Q: What does TPSS give for CoAg<sub>2</sub>Al (P3m1) (remark: doubtful)?
A: The net moment is 0.3 μB per atom.

Task: estimate the PBE result for MnCoPtNi (Pmmm).
Answer: net moment 1.4 μB per atom

Q: What does PBEsol give for MgRuO<sub>3</sub> (C2/c)?
A: The net moment is 0.4 μB per atom.

Q: What does optB88-vdW give for AsVSe<sub>4</sub> (P-6m2) (lattice fixed to that of SbVSe<sub>4</sub>)?
A: The net moment is 0.2 μB per atom.

Task: estimate the r2SCAN result for BaFe<sub>2</sub>C<sub>2</sub>O<sub>7</sub> (Cmcm).
Answer: net moment 0.0 μB per atom

Q: What does PBEsol give for FePt<sub>3</sub> (P4/mmm) ((001) in-plane biaxial strain of +2.25%)?
A: The net moment is 0.0 μB per atom.
Measurements on unstrained Fe0.25Pt0.75 (alloy, Fm-3m) find a saturation moment per atom of 0.94 μB (4.2 K, magnetization).

Q: What does PBE give for hexagonal B1 Co1 Mn3 Y1 (P6/mmm, no. 191)?
A: The net moment is 1.1 μB per atom.

Q: What does AM05 give for CoPd (P-6m2)?
A: The net moment is 1.1 μB per atom.
When CoPd (phase not stated) is measured, the saturation moment per atom is 1.16 μB.